Calculated properties

IrCuLaP2 (No. 119) / GGA-PBEsol / lowest optical phonon at the zone centre (negative if imaginary): 58.08 cm⁻¹ / resistivity from phonons at 300 K (in the basal plane): 94.96 μΩ cm / resistivity from phonons at 300 K (along c): 52.29 μΩ cm / electron-phonon coupling constant λ: 0.901 / electrons' mean free path at 300 K: 2.702 nm
B1 CaO / GGA-PBEsol / bulk modulus: 116 GPa; vs expt.: bulk modulus = 114 GPa
LuAcNa2Te4 (No. 10) / MACE-MPA-0+D3(BJ) (machine-learned potential) / volume: 32 Å³/atom
PdSrP (No. 109) / SG4 / formation energy: -1.0 eV/atom
AlGa2Ir3 (No. 123), +1.5% biaxial strain in the (001) plane / GGA-PBEsol / volume: 14 Å³/atom
ordered YTe0.5Se0.5 (No. 160), +0.75% uniaxial strain along [11-20] / BEEF-vdW / density of states within about 0.2 eV of the Fermi level: 0.214 states/eV per atom / energy relative to the unstrained cell: 0.322 meV/atom / uniaxial stress, positive in tension: 0.552 GPa
PbSiGe6 (No. 82) / r²SCAN / density: 5.722 g/cm³ / mean distance to the nearest neighbour: 2.474 Å / lattice constant a: 5.797 Å / lattice constant c: 11.59 Å / mean distance from Pb to its 4 nearest neighbours: 2.674 Å / mean distance from Si to its 4 nearest neighbours: 2.435 Å
CaPb2SbBr2Cl (No. 123) / HISS / volume: 34 Å³/atom
rock-salt InSe / r2SCAN+SOC / theoretical band gap: 0.0 eV; vs expt.: InSe (R3m): band gap = 1.26 eV (300 K, Photoluminescence)
NaKTeBr6 (No. 149), +1% uniaxial strain along [11-20] / PET-OMat-S (machine-learned potential) / volume: 39 Å³/atom
NiCoGe2Si2 (No. 166) / HSE06 / density of states within about 0.2 eV of the Fermi level: 0.149 states/eV per atom
Al2Ni3Co (No. 10) / MACE-MPA-0 (machine-learned potential) / volume: 12 Å³/atom
coloradoite (HgTe) / MS-PBEl / volume: 35 Å³/atom; vs expt.: volume = 34.01 Å³/atom (diffraction)
tetragonal perovskite NbKO3, +2% uniaxial strain along [001] / DD-r2SCANH / theoretical smallest direct gap: 4.574 eV
ZnHfSiO5 (C2/c) / GGA-PBEsol / mean electron effective mass: 0.49 m_e
BeHg2ZnTe4 (R3m), +1.2% biaxial strain in the (10-10) plane / GGA-PBEsol / lowest optical phonon at the zone centre (negative if imaginary): 19.27 cm⁻¹